First-principles data

Within PBE+U, SrLaMn4O7 (space group P21) is found to have an average volume per atom of 15.1 Å^3/atom.
Nb (at 12 GPa) was studied in revTPSS, where its average volume per atom equals 16.7 Å^3/atom. Measurements on Nb (Im-3m) at ambient pressure find a volume of 17.98 Å³/atom (diffraction).
Zn2VSc (space group P4/mmm) (no spin) was studied in LDA, where its average volume per atom equals 14.8 Å^3/atom.
ordered Si0.5Sn0.5 (space group Fm-3m) (-1.5% biaxial strain in the (001) plane) was studied in PBE, where its average volume per atom equals 22.0 Å^3/atom.
Within LAK, TiFe (space group Pm-3m) (at 8 GPa) is found to have an average volume per atom of 12.9 Å^3/atom. In experiments on TiFe (Pm-3m) at ambient pressure, the volume is 13.18 Å³/atom (diffraction).
Within MACE-MPA-0 (machine-learned potential), CdGeO3 (space group R-3c) (+1% biaxial strain in the (0001) plane) is found to have an average volume per atom of 10.9 Å^3/atom. As measured, unstrained CdGeO3 (C2/c) has a volume of 12.98 Å³/atom (diffraction).
BAlAsSb (space group P3m1) was studied in SevenNet-l3i5 (machine-learned potential), where its average volume per atom equals 21.2 Å^3/atom.
Within LDA, ordered Hg0.375Zn0.625Se (space group Pm) (+1% biaxial strain in the (001) plane) is found to have an average volume per atom of 24.3 Å^3/atom.
ordered W0.25Mo0.75S1.5Te0.5 (space group Imm2) (+3% biaxial strain in the (010) plane) was studied in r²SCAN+D3(BJ), where its average volume per atom equals 21.0 Å^3/atom.
Within LDA, Mo6SbS8 (space group R-3) (+1.5% biaxial strain in the (0001) plane) is found to have an average volume per atom of 17.8 Å^3/atom.
NiPtMnFe3 (space group P4mm) was studied in PBEsol (remark: doubtful), where its average volume per atom equals 11.6 Å^3/atom.
Within PBEsol, YRu3Si2 (space group P6/mmm) (-1.5% biaxial strain in the (10-10) plane) is found to have an average volume per atom of 15.5 Å^3/atom.
Cu2CdSnO4 (space group C2/m) (+1% biaxial strain in the (001) plane) was studied in PET-MAD-S 1.6 (machine-learned potential), where its average volume per atom equals 14.1 Å^3/atom.
Within PET-OMat-S (machine-learned potential), FeCo (space group R-3m) (+1.5% uniaxial strain along [0001]) is found to have an average volume per atom of 11.4 Å^3/atom. Measurements on unstrained FeCo (Pm-3m) find a volume of 11.66 Å³/atom (diffraction).
Within PBE, ZrOTe (space group F-43m) is found to have an average volume per atom of 21.6 Å^3/atom.
Within rev-vdW-DF2, ordered Ge0.75Si0.25 (space group P-4m2) (+2% uniaxial strain along [001]) is found to have an average volume per atom of 23.2 Å^3/atom.
Within PBE, NbSb2 (space group C2/m) (-3.6% biaxial strain in the (010) plane) is found to have an average volume per atom of 22.1 Å^3/atom. Measurements on unstrained NbSb2 (C2/m) find a volume of 22.25 Å³/atom (130 K, diffraction).
Within SevenNet-0 (machine-learned potential), In2Ga2P2SbAs (space group Pmm2) is found to have an average volume per atom of 26.4 Å^3/atom.
Within GFN1-xTB (tight binding), ordered In0.75Ga0.25N (space group P3m1) (+1.2% biaxial strain in the (10-10) plane) is found to have an average volume per atom of 16.3 Å^3/atom.
Within SevenNet-l3i5 (machine-learned potential), TiC (space group P3m1) is found to have an average volume per atom of 11.2 Å^3/atom. In experiments on TiC (Fm-3m), the volume is 10.13 Å³/atom (diffraction).
SnGe (space group I212121) was studied in PBEsol, where its average volume per atom equals 28.5 Å^3/atom.
Ge2In2STe4 (space group Cm) (at 8 GPa) was studied in PBEsol, where its average volume per atom equals 23.6 Å^3/atom.
ZrZnK2O4 (space group F-43m) was studied in MACE-MPA-0 (machine-learned potential), where its average volume per atom equals 22.8 Å^3/atom.
InSc5N6 (space group C2/m) (-1.6% biaxial strain in the (001) plane) was studied in PBE, where its average volume per atom equals 11.5 Å^3/atom.
Pt6GeSi2 (space group P-6) (+3% biaxial strain in the (0001) plane) was studied in r2SCAN, where its average volume per atom equals 15.0 Å^3/atom.
Within PBEsol, Pd3CoGeSi3 (space group Pm) is found to have an average volume per atom of 14.1 Å^3/atom.
Within PW91, 2H-SiC (started as wurtzite) is found to have an average volume per atom of 10.7 Å^3/atom. Experimentally, it has a volume of 10.34 Å³/atom (diffraction).
Within r2SCAN, B3NPAs (space group P3m1) is found to have an average volume per atom of 10.5 Å^3/atom.
Within Stillinger-Weber (force field), ordered ZnS0.8Se0.2 (space group R3m) (+0.5% uniaxial strain along [1-100]) is found to have an average volume per atom of 20.5 Å^3/atom.
In2B2N3P (space group Cm) was studied in PET-MAD-S 1.6 (machine-learned potential), where its average volume per atom equals 12.2 Å^3/atom.
Within LDA, Al4P3As (space group Amm2) is found to have an average volume per atom of 20.6 Å^3/atom.
Within LDA, pyrite-type NiS2 (space group Pa-3) is found to have an average volume per atom of 13.6 Å^3/atom. Experimentally, it has a volume of 15.24 Å³/atom (135 K, diffraction).